Computed values

| Formula | Symmetry | Case | experimental value | Functional | Remark | Result |
|---|---|---|---|---|---|---|
| Hf2GeSiO8 | I-4 | - | - | PBE | - | G_VRH 92.95 GPa; modulus of elasticity (Hill average) 244.4 GPa; elastic stiffness constant C11 403.8 GPa; elastic stiffness constant C12 180.8 GPa; elastic stiffness constant C13 135.1 GPa; elastic stiffness constant C33 301.5 GPa |
| ordered Sn0.5Si0.5C | P3m1 | - | - | PBE | - | lattice parameter along the a axis 3.350 Å; c-axis lattice parameter 16.53 Å |
| (001)-oriented cotunnite-type strontium hydride surface | Pnma | 18.0 Å film | - | RPBE | - | ionization energy 4.3 eV |
| TaNbO5 | Pmm2 | neutral Nb on the Ta site, 28-atom cell, from the pure elements | - | PBE | - | energy of formation 0.5 eV |
| cerium monotelluride | - | (110) slab, about 8 Å thick, with La for the outermost Ce | - | LDA | - | density of electronic states g(E) within roughly 0.2 eV on either side of the Fermi level 2.189 states/eV per atom; spin polarization ratio near the Fermi energy 56.56 %; largest local magnetic moment (spin contribution) 0.970 Bohr magnetons |
| ordered Sc0.75Al0.25N | P4/mmm | neutral O interstitial defect, 32-atom cell | - | PBEsol | - | theoretical gap between the highest occupied and lowest unoccupied levels 0.093 eV |
| NiAs-type titanium monosulfide | - | W substituting for Ti, 1 in 18 | - | LDA | - | density of electronic states g(E) within roughly 0.4 eV on either side of the Fermi level 0.548 states/eV per atom |
| (0001)-oriented quartz-type germanium dioxide surface | - | 7.7 Å film | - | PBE | - | electron affinity χ 5.7 eV |
| (11-20)-oriented Si2CGe surface | R3m | 6.8 Å film | - | PBE+D3(BJ) | - | electron work function 4.6 eV |
| (11-20)-oriented In2CTe surface | R3m | 7.9 Å film | - | PBEsol | - | electron affinity χ 4.2 eV |
| (010)-oriented ordered NbAs0.5P0.5 surface | Imm2 | 10.1 Å film | - | PET-OMat-S (machine-learned potential) | - | surface energy 2.4 J/m^2 |
| (110)-oriented chalcopyrite copper aluminum disulfide surface | - | 9.4 Å film | - | PBE+D3 | - | ionization energy 5.5 eV |
| RuCoNi2Ge4 | Pm | neutral Co monovacancy (site 1 of 2), 32-atom cell | - | PBEsol | - | density of electronic states g(E) within roughly 0.4 eV on either side of the Fermi level 0.377 states/eV per atom |
| Cu3TeS3Cl | R3m | Se substituting for Cl, 1 in 4 | - | LDA | - | ΔE_sub 1.6 eV |
| (11-20)-oriented ordered ZnS0.25Se0.75 surface | R3m | 9.8 Å film | - | r2SCANh | - | ionization energy 6.4 eV |
| (100)-oriented TaMoN surface | P4/nmm | 6.2 Å film | - | PBEsol | - | density of electronic states g(E) within roughly 0.2 eV on either side of the Fermi level 0.700 states/eV per atom |
| TiHfCN | R3m | - | - | PBEsol | - | average volume per atom 11 Å³/atom |
| LiCuH2 | I-42d | (110) surface, 7.5 Å film | - | GLLB-SC | - | theoretical Eg 3.5 eV |
| (111)-oriented Mg2OsH6 surface | Fm-3m | 15.3 Å film | - | PBE | doubtful: it includes the strain energy of another functional's geometry | surface energy 0.4 J/m^2 |
| (11-20)-oriented ordered Mg0.5Zn0.5Se surface | R3m | 4.0 Å film | - | LDA | - | ionization energy 6.3 eV |
| ordered Ta0.5Nb0.5N | Imm2 | - | - | HSE06 | - | theoretical Eg 0.8 eV |
| ordered K0.5Na0.5Al0.5Ga0.5Te2 | I222 | - | - | PET-OMAD-S+D3(BJ) (machine-learned potential) | - | bulk elastic modulus 28 GPa |
| MgGeO3 | C2/m | neutral O vacancy (next to 1 Ge and 2 Mg), 30-atom cell, from the pure elements | - | PBEsol | - | energy of formation 3.9 eV |
| BiSbSe3 | R3m | nanosheet, 2 layers | - | r2SCAN+D3(BJ) | doubtful | electron affinity χ 4.9 eV |
| (100)-oriented AgAuPdSn surface | Pmn21 | 9.4 Å film | - | rSCAN | - | electron work function 4.8 eV |
| ordered Mg0.75Zn0.25S0.75Se0.25 | Amm2 | - | - | PBE | - | average volume per atom 23 Å³/atom |
| WN | P63mc | (10-10) surface, 10.1 Å film | - | rev-vdW-DF2 | - | density of electronic states g(E) within roughly 0.4 eV on either side of the Fermi level 0.610 states/eV per atom |
| (100)-oriented Ga2AlAs3 surface | I-4m2 | 6.1 Å film | - | HSEsol | - | theoretical Eg^dir 1.377 eV |
| scheelite-type PbWO4 | I41/a | (001) surface, 9.2 Å film | - | PET-OMAD-S (machine-learned potential) | - | surface energy 0.3 J/m^2 |
| B3 zinc oxide | - | Hg substituting for Zn, 1 in 16 | undoped ZnO (zinc blende, F-43m): band gap 3.27 eV | PBE+D3(BJ) | doubtful: the k-points may have missed a band edge, or a crossing of bands | theoretical largest gap near EF 0.717 eV |
| pyrite-type nickel diarsenide | Pa-3 | - | volume 16.01 Å³/atom (diffraction) | PET-OMat-S (machine-learned potential) | - | average volume per atom 16 Å³/atom |
| silver(III) oxide | Fdd2 | neutral O monovacancy (3-fold site), 30-atom cell | - | PBEsol | - | avg. 1NN radial relaxation around the defect (+ outward, − inward) -0.046 Å; maximum displacement of a host atom from its unrelaxed position 0.707 Å |